crystal, space group, system, theory, remark, result, experiment
CaSnZr₂O₆, "P4/mmm, tetragonal", -, DFT (PBE), doubtful, direction-averaged hole mass m_h (harmonic mean) 1.594 m_e, -
TiTaRuCo, "P4mm, tetragonal", -, r2SCAN meta-GGA, -, total magnetic moment per atom 0.4 μB/atom, -
Ni₂RuCuAl₂, "P4̄m2, tetragonal", at 5 GPa, DFT (PBE), -, volume per atom 15 A^3/atom, -
ordered YIn₀.₅Al₀.₅N₂, "P3m1, trigonal", -, DFT-LDA, -, electron effective mass m* 0.18 m_e, -
Eu₃Co₇Ni₂Ga₆, "Amm2, orthorhombic", -, PBE+U, -, volume per atom 16 A^3/atom, -
beta′-AgZn, Pm-3m, "+2.25% uniaxial strain along [110], other dimensions held", DFT (PBE), -, electronic DOS in a window of about ±0.2 eV centered on the Fermi energy 0.258 states/eV per atom; avg. Fermi velocity v_F 13.91 10⁵ m/s, -
TiPd₂Hg, "Fm3̄m, cubic", -, optB88-vdW, doubtful: it includes the strain energy of another functional's geometry, heat of formation -0.3 eV atom⁻¹, -
plumbous iodide, -, 2D form, DFT (PBE), -, minimum optical phonon frequency ω_min at the Γ point (imaginary modes negative) 56.04 cm⁻¹, -
Pt3Hg3Mg2, Pm, -, DFT (PBE), -, average distance from the Mg site to its first coordination shell 2.771 Å, -
Cd2AsI, R-3m, -, DFT (PBEsol), -, volume per atom 26 A^3/atom, -
ordered Na₀.₅Li₀.₅TaO₃, "Pmm2, orthorhombic", -, DFT (PBE), -, electron effective mass m* 0.48 m_e, -
Ni₃Bi₂S₂, "C2/m, monoclinic", -, DFT (PBE), -, heat of formation -0.3 eV atom⁻¹, -
Mn₂SiWO₇, "Cm, monoclinic", -, PET-OMat-S (machine-learned potential), -, minimum optical phonon frequency ω_min at the Γ point (imaginary modes negative) 77.57 cm⁻¹, -
Te₄Se₅, "P1, triclinic", P1 order with 89% unlike pairs, HSE06@PBE, -, computed E_g (direct) 0.662 eV, -
MoVN₂, "P4/mmm, tetragonal", on the lattice of NbVN2, r2SCAN meta-GGA, doubtful, electronic DOS in a window of about ±0.2 eV centered on the Fermi energy 0.560 states/eV per atom; avg. Fermi velocity v_F 4.054 10⁵ m/s; spin polarisation of the electronic states near the Fermi level -6.20 %; highest spin moment of any atom 1.549 μB, -
BaMnPBi, "I4/mmm, tetragonal", -3% uniaxial strain along [001], MACE-MPA-0 (machine-learned potential), not the ground state, E_strain 5.314 meV per atom; applied uniaxial stress (σ > 0 for tension) -2.127 GPa, -
gamma-indium(II) selenide, -, +3% uniaxial strain along [0001], PET-OMat-S+D3(BJ) (machine-learned potential), -, E_strain 2.034 meV per atom; applied uniaxial stress (σ > 0 for tension) 0.695 GPa, -
TiMo₃, "Pm3̄n, cubic", -, DFT (PBEsol), -, volume per atom 16 A^3/atom, -
Sn2C3Si3, R3m, -, PET-OMat-S (machine-learned potential), -, minimum optical phonon frequency ω_min at the Γ point (imaginary modes negative) -298.2 cm⁻¹, -
Ga₂AlN₃, "P3m1, trigonal", +3% biaxial strain in the (0001) plane, HSEsol, -, computed band-gap energy 3.2 eV, "Ga2AlN3 (alloy, P63mc): band gap 4.09 eV (film, photoluminescence peak)"
Mo2CoNi, Pmmm, on the lattice of Fe2CoNi, DFT-LDA, -, electronic DOS in a window of about ±0.2 eV centered on the Fermi energy 0.615 states/eV per atom, -
CoAg₃, "Pmmm, orthorhombic", -, MACE-MPA-0 (machine-learned potential), without LO-TO splitting, highest phonon wavenumber at q = 0 (without LO–TO splitting) 171 cm⁻¹, -
ordered RuGe₀.₂₅Si₀.₇₅, "R3, rhombohedral", -1.5% biaxial strain in the (0001) plane, DFT (PBEsol), -, volume per atom 13 A^3/atom, -
barium iron tantalate, "P4/mmm, tetragonal", at 12 GPa, DFT (PBEsol), -, electronic DOS in a window of about ±0.2 eV centered on the Fermi energy 0.261 states/eV per atom; spin polarisation of the electronic states near the Fermi level -39.39 %; highest spin moment of any atom 2.791 μB, -